Calculated properties

monoclinic GaInO₃ (space group C2/m)
functional: PBEsol
calculated band gap: 1.4 eV
experiment: band gap 3.3 eV (β-Ga2O3 type, approximate)

rhombohedral BiSbTe₃ (space group R3m)
functional: r²SCAN+D4
calculated band gap: 0.2 eV

tetragonal zirconium(IV) oxide
functional: PBEsol
calculated band gap: 4.0 eV
experiment: band gap 5.8 eV (tetragonal)

cubic Li₃Au (space group Fm3̄m)
functional: PBEsol
calculated band gap: 0.0 eV

antifluorite diberyllium carbide, [111] axis strained uniaxially by -2.25%
functional: TPSS
calculated band gap: 1.0 eV

cubic Li₄Tl₃NaS₄ (space group P4̄3m)
functional: HSE06
calculated band gap: 1.5 eV

ZnSnBr6, sheet, +2% biaxial strain in its plane
functional: HSE06
calculated band gap: 3.2 eV

cubic LaAlO3 (space group Pm-3m), +1.6% biaxial strain in the (001) plane
functional: r²SCAN+D4
calculated band gap: 3.7 eV
experiment: unstrained LaAlO3 (amorphous): band gap 5.6 eV

orthorhombic barium metastannate (space group Imma), [001] axis strained uniaxially by +0.8%
functional: HSE06@PBE
calculated band gap: 2.5 eV
experiment: unstrained BaSnO3 (perovskite, Pm-3m): band gap 3.1 eV

trigonal ordered TaMoS₃.₅Se₀.₅ (space group P3m1), +0.75% isotropic strain within the (0001) plane
functional: PBE+D3(BJ)
calculated band gap: 0.0 eV

monoclinic ordered WSe₁.₅S₀.₅ (space group Cm), +1.5% isotropic strain within the (100) plane
functional: r²SCAN+rVV10
calculated band gap: 1.0 eV

rhombohedral barium metatitanate, +3% biaxial (0001) strain at constant perpendicular cell length
functional: PBE0
calculated band gap: 4.9 eV
experiment: unstrained BaTiO3 (tetragonal, P4mm): band gap 3.26 eV (298 K)

hexagonal Ta₅P₆ (space group P6₃/mcm), +3% strain along the [112̄0] axis, no transverse cell relaxation
functional: PBE
calculated band gap: 0.0 eV

tetragonal La₃Si₂ (space group P4/mbm), -2.4% isotropic strain within the (001) plane
functional: r2SCAN
calculated band gap: 0.0 eV

WMoS4 (space group R3m), +2% biaxial strain in the (0001) plane
functional: GFN1-xTB (tight binding)
calculated band gap: 0.6 eV
experiment: Mo0.5W0.5S2 (R3m): band gap 2.2 eV (nanostructure, 1 layer, 295 K, scanning tunnelling spectroscopy)

cubic GeSnO₃ (space group Pm3̄m)
functional: B3LYP
calculated band gap: 3.3 eV